Computed values

* AlN in F-43m, +2.25% biaxial strain in the (111) plane: PBE energy relative to the unstrained cell 15.45 meV/atom, mean in-plane stress, positive in tension 9.907 GPa
* CaPbO2 in Pmma: MACE-MPA-0 (machine-learned potential) shear modulus (Hill average) 23.93 GPa, Young's modulus (Hill average) 61.43 GPa, Poisson's ratio (Hill average) 0.283, longitudinal speed of sound in a polycrystal 3.420 km/s, transverse speed of sound in a polycrystal 1.880 km/s, elastic Debye temperature 242.1 K
* 2H-CdI2 in P-3m1: r²SCAN+rVV10 computed smallest direct gap 3.116 eV; vs measured: CdI2 (P63mc): smallest direct gap = 3.8 eV (at an unstated temperature, by optical reflectivity, on a single crystal)
* Mn₂ReCSn in P4/mmm, #123, under biaxial strain of +1% in the (001) plane, other dimensions fixed: PW91 net magnetic moment 0.62 μB/atom
* copper gallium diselenide (CuGaSe₂) in P6₃/mmc, #194, +3% (0001) biaxial strain: PBE (remark: doubtful) density of states within about 0.2 eV of the Fermi level 0.035 states/eV per atom
* CdHgSe2 in P-4m2, -1% biaxial strain in the (001) plane: PBEsol lowest optical phonon at the zone centre (negative if imaginary) 25.09 cm⁻¹
* In₂SbBi in P4mm, #99, -1.2% (110) biaxial strain: LDA (remark: doubtful) density of states within about 0.2 eV of the Fermi level 0.284 states/eV per atom, energy relative to the unstrained cell 1.705 meV/atom
* wurtzite gallium nitride, pressurized to 3 GPa: HSE06+SOC computed smallest direct gap 3.064 eV; vs measured: GaN (hexagonal, P63mc) at ambient pressure: band gap = 3.44 eV (298 K)
* SnPtS3Se in P3m1, -0.8% biaxial strain in the (0001) plane: optB88-vdW energy relative to the unstrained cell 1.536 meV/atom, mean in-plane stress, positive in tension -1.388 GPa
* HfSeO, sheet, +2% biaxial strain in its plane: r²SCAN energy relative to the unstrained cell 13.10 meV/atom, mean in-plane stress, positive in tension 3.054 N/m
* α-cristobalite SiO2 in P41212, +2% uniaxial strain along [110]: PBEsol lattice constant a 5.099 Å, lattice constant c 7.067 Å, density 2.172 g/cm³, mean distance to the nearest neighbour 1.620 Å, shortest distance from Si to its first shell of neighbours 1.620 Å, longest distance from Si to its first shell of neighbours 1.620 Å; vs measured: unstrained SiO2 (cristobalite, P41212): density = 2.26 g/cm³ (X-ray density, phase in fly ash sintered at 1200 C, X-ray diffraction); unstrained SiO2 (α-cristobalite, P41212): a = 4.969, c = 6.925 Å
* α-Fe2O3 in R-3c, +1.5% biaxial strain in the (0001) plane: PBE net magnetic moment 0.00 μB/atom; vs measured: unstrained Fe2O3 (α (hematite), R-3c): saturation moment per atom = 0.002 μB (in a saturating field, along perpendicular to [111], weak ferromagnetic moment of canted antiferromagnet)
* PbMgS₂ in I4/mcm, #140: PET-OMat-S (machine-learned potential) formation energy -0.83 eV/atom
* CoCu in R-3m, #166: LDA net magnetic moment 0.72 μB/atom
* PtCu2Al in R-3m: LAK density of states within about 0.2 eV of the Fermi level 0.378 states/eV per atom, mean Fermi velocity 6.561 10⁵ m/s
* HfZr₆RuN₈ in P2/m, #10: PBEsol formation energy -1.66 eV/atom
* Sb₂Se₂Te, atomically thin sheet, biaxially strained in plane by +1.5%: revPBE+SOC hole mass (harmonic mean over directions) 0.528 m_e
* ordered NiGe₀.₅Si₀.₅ in P2₁/m, #11, +2.4% (001) biaxial strain: PBEsol longest distance from Si to its first shell of neighbours 2.426 Å, strain normal to the (001) plane -2.634 %
* B2 YZn in Pm-3m, #221: PBE (remark: without LO-TO splitting) highest zone-center phonon frequency 140 cm-1
* CdMgSSe in P3m1, #156, +1.5% [1-100] uniaxial strain: r²SCAN hole mass (harmonic mean over directions) 0.472 m_e
* Ca2ZrPbO6 in P4/mmm: PBEsol mean electron effective mass 0.31 m_e
* Rb₄Si₂GeCS₂ in Cm, #8: PBEsol+D3(BJ) volume 25.6 Å³/atom
* Ge₃SSe₂ in I4/mmm, #139: PET-OMat-S (machine-learned potential) (remark: without LO-TO splitting) highest zone-center phonon frequency 165 cm-1
* MoCr3O8 in P2/m, -1.6% uniaxial strain along [001]: PBEsol net magnetic moment 0.59 μB/atom